First-principles data

Calculations on CsIr2AsP (space group #107) with PBE yield an average volume per atom of 23.8 Å³ per atom.

With r2SCAN+rVV10, we obtain for the (311) face of rocksalt scandium monocarbide (space group #225) (a different cut) a specific surface energy of 1.07 J/m^2.

Calculations on the hydrogen interstitial in TiW2B4 (space group #71) with r²SCAN yield a binding energy of a single interstitial H atom of -1.78 eV, an effective volume of one added hydrogen atom of 2.7 Å³ and a total magnetic moment of the cell with one extra H atom relative to the pristine cell of 0.00 Bohr magnetons.

As measured, the (110) surface of ZnTe (F-43m) has an ionisation energy of 5.76 eV ((110) face). As measured, ZnTe (zincblende, F-43m) has an electron affinity of 3.53 eV (300 K). Calculations on the (110) face of cubic zinc telluride with DD-RSH-CAM, with the vacuum from r2SCAN+rVV10 yield an ionisation energy (DD-RSH-CAM) of 5.83 eV and an electron affinity (EA) from the DD-RSH-CAM hybrid functional of 3.03 eV.

Calculations on SnB2O3F2 (space group P31m) (gap: HSE06) with the Bethe-Salpeter equation (on r2SCAN's bands) yield a BSE binding energy of the lowest singlet exciton of 0.924 eV, an E(first bright exciton) − E(S_1) of 0.000 meV, a total oscillator strength density of the lowest-lying bright exciton of 9.64 per nm³, an oscillator strength f of the lowest-energy bright exciton, maximized over light polarization of 14.5 per nm³ and an exciton singlet–triplet splitting of 1429.4 meV.

Calculations on the (10-1) face of YSiCl5 (space group #12) with r2SCAN+D4 yield a specific surface energy of 0.14 J/m^2.

With DD-r2SCANH with spin-orbit coupling, we obtain for HfNI (space group P4/nmm) a smallest vertical gap relative to the band gap E_g, both from DD-r2SCANH of 0.46 eV.

Calculations on ScUO4 (space group #123) with r²SCAN (remark: the magnetic order is undecided) yield a largest local moment of 0.94 Bohr magnetons, a volume magnetization μ_0M of 0.17 T, a Fermi-level spin polarization magnitude of 100 % and an energy of the lowest non-ferromagnetic order relative to the ferromagnetic state of 1 meV per magnetic atom.

With r2SCAN+rVV10, we obtain for LaAuO2 (space group R-3m) a formation energy per atom of -2.37 eV/atom.

With r²SCAN, we obtain for PtAg (space group #227) a formation energy per atom of -0.07 eV/atom.

With r²SCAN, we obtain for LaOsIrP2 (space group P4/nmm) an average volume per atom of 17.0 Å³ per atom.

Calculations on Mo3O2S6 (space group P321) with DD-r2SCANH with spin-orbit coupling yield a calculated band gap E_g of 1.74 eV.